Computed values

- trigonal BaMnP₂Se₈ [No. 147]: r²SCAN+rVV10 cell volume per atom 24.5 Å³/atom
- tetragonal Y₄Bi₃Te [No. 139]: r²SCAN+rVV10 mean Bader effective charge Q_B of Y 1.70 e, mean Bader effective charge Q_B of Bi -1.76 e, mean Bader effective charge Q_B of Te -1.51 e
- hexagonal Ti₄AlC₃ [No. 194]: r2SCAN meta-GGA DOS at the Fermi level 0.23 per eV per atom
- Mg3IrIn3 [P63/mmc]: r2SCAN meta-GGA bulk modulus B_0 54 GPa
- orthorhombic Te₃Se [No. 59]: r²SCAN+rVV10 Te 5s partial density of states at the Fermi level per eV per Te atom 0.014, Te 5p partial density of states at the Fermi level per eV per Te atom 0.26, Se 4p partial density of states at the Fermi level per eV per Se atom 0.13
- orthorhombic TiNb₅Mn₆ [No. 71]: r2SCAN meta-GGA bulk modulus B_0 226 GPa
- monoclinic TlSrAsS₄ [No. 11]: r²SCAN+rVV10 m_e*[010] 0.54 m0, effective electron mass at 5° to the c direction 0.71 m0, electron effective mass at 5° from the normal to the bc plane 1.1 m0
- orthorhombic Y₂ScAl [No. 44]: r2SCAN meta-GGA bulk modulus B_0 55 GPa
- monoclinic SrY₅Te₆ [No. 12]: r²SCAN+rVV10 total DOS at the Fermi energy calculated with SOC 0.46 per eV per atom
- PbBiBr5 [P21/m]: r²SCAN+rVV10 cell volume per atom 32.3 Å³/atom
- orthorhombic Sc₂CoSn₆ [No. 65]: r2SCAN meta-GGA shear elastic modulus 43.6 GPa, tensile modulus 109 GPa, Poisson's ratio 0.26, calculated density 7.13 g/cm3, bulk modulus 73.8 GPa, A_U 0.26
- NdBO3 [Pnma]: r2SCAN meta-GGA nearest-neighbour B–O distance 1.37 angstrom, nearest-neighbour Nd–O distance 2.40 angstrom
- CuNpSe2 [P21/c]: HSE06 hybrid DFT calculated band gap E_g 1.28 eV
- orthorhombic CaNiRh [No. 74]: r2SCAN meta-GGA bulk resistivity times mean free path along the axis where the product is largest 18.2 ×10⁻¹⁶ Ω m²
- orthorhombic Ba₄InIrO₈ [No. 65]: r²SCAN shifted to the HSE06 gap static refractive index n(0) 2.14, high-frequency dielectric constant 4.56, refractive index n (λ = 589 nm) 2.27, birefringence in the long-wavelength limit 0.104, optical anisotropy Δn (589 nm) 0.139, absorption threshold for vertical transitions at α = 1 μm⁻¹ 1.70 eV
- tetragonal Y₄RhZn₃ [No. 123]: r2SCAN meta-GGA unscreened Drude plasma energy 4.22 eV, minimum Drude plasma frequency over polarization directions 3.41 eV, position of the lowest plasmon resonance 12.69 eV, plasmonic figure of merit −ε′/ε″ at 633 nm 0.22, solar absorptance of an opaque sample 45 %, visible light transmittance of a 10 nm film 35 %
- monoclinic Sr₂Ni₅B₄ [No. 12]: r2SCAN meta-GGA shear elastic modulus 66.1 GPa, tensile modulus 169 GPa, Poisson's ratio 0.28, calculated density 6.09 g/cm3, bulk modulus 125 GPa, A_U 0.61
- triclinic YFe₂O₄ [No. 2]: r²SCAN+U rate of change of the band gap with pressure -6.5 meV/GPa, calculated dE_g/d ln V 1.03 eV, calculated hydrostatic deformation potential of the lowest direct gap (dE/d ln V) 1.03 eV, d ln M/d ln V 0.09, bulk modulus 157 GPa
- Bi4O4I3Cl [Amm2]: r²SCAN + spin-orbit coupling r²SCAN energy gap with spin-orbit interaction 1.49 eV; vs lab value: Bi4O4I3Cl (alloy, P4/nmm): band gap = 1.81 eV (optical absorption edge)
- Ti5Si2Sb2 [Cmce]: r2SCAN meta-GGA electron occupation of the 5p subshell per antimony atom 3.7, Sb 5p-band center vs. E_F (occupied states) -3.48 eV
- cubic HfVCo₄ [No. 216]: r2SCAN meta-GGA Bader volume averaged over Hf sites 13.2 Å³, Bader volume averaged over V sites 11.7 Å³, Bader volume averaged over Co sites 13.1 Å³
- orthorhombic MgPdAl [No. 74]: r2SCAN meta-GGA absolute value of the nuclear quadrupole coupling constant of palladium 132 MHz, highest zero-field quadrupole resonance frequency of the Pd nuclei 39.6 MHz, V_zz(Al) -2.55 ×10²¹ V/m², Al quadrupolar asymmetry parameter η_Q 0.10, absolute value of the nuclear quadrupole coupling constant of aluminum 9.02 MHz, highest zero-field quadrupole resonance frequency of the Al nuclei 2.70 MHz
- tetragonal Ru₂RhPt [No. 99]: r2SCAN meta-GGA R at λ = 450 nm 75 %, R at λ = 550 nm 79 %, R at λ = 633 nm 79 %, R at λ = 650 nm 80 %
- tetragonal SrAg₂In₂ [No. 139]: r2SCAN meta-GGA electron occupation of the 4d subshell per silver atom 9.8, Ag 4d-band center vs. E_F (occupied states) -5.09 eV, electron occupation of the 5s subshell per indium atom 1.4, In 5s-band center vs. E_F (occupied states) -5.70 eV, electron occupation of the 5p subshell per indium atom 2.7, In 5p-band center vs. E_F (occupied states) -2.30 eV
- trigonal Sr₆N₃H₂Cl [No. 164]: r2SCAN meta-GGA mean Bader effective charge Q_B of Sr 1.41 e, mean Bader effective charge Q_B of N -2.00 e, mean Bader effective charge Q_B of H -0.80 e, mean Bader effective charge Q_B of Cl -0.86 e
- monoclinic K₂Mn₃S₄ [No. 13]: r2SCAN meta-GGA energy above the convex hull 0.0 meV/atom, cohesive energy E_c 3.88 eV per atom, calculated density 2.92 g/cm3; vs lab value: K2Mn3S4 (orthorhombic): density = 2.85 g/cm³ (single crystal, pycnometry)
- trigonal KPbNiF₆ [No. 149]: r²SCAN+U average electron effective mass 3.10 m0
- SrMg2Ag2Sn2 [R-3m]: r2SCAN meta-GGA bulk resistivity times mean free path along the axis where the product is largest 38.0 ×10⁻¹⁶ Ω m²
- kutnahorite (CaMn(CO₃)₂): r²SCAN+U B/G 2.48, longitudinal speed of sound 6.82 km s⁻¹, transverse speed of sound 3.49 km s⁻¹, mean sound velocity v_m 3.91 km s⁻¹, Θ_D 520 K, minimum lattice thermal conductivity 1.5 W/(m K)
- hexagonal YCdZn [No. 189]: r2SCAN meta-GGA Bader volume averaged over Y sites 17.2 Å³, Bader volume averaged over Cd sites 25.5 Å³, Bader volume averaged over Zn sites 22.8 Å³
- trigonal NaCaBiBr₆ [No. 163]: r²SCAN+rVV10 average electron effective mass 2.50 m0
- tetragonal TiNbGe [No. 139]: r2SCAN meta-GGA nearest-neighbour Ti–Ge distance 2.61 angstrom, Nb–Nb nearest-neighbor distance 2.67 angstrom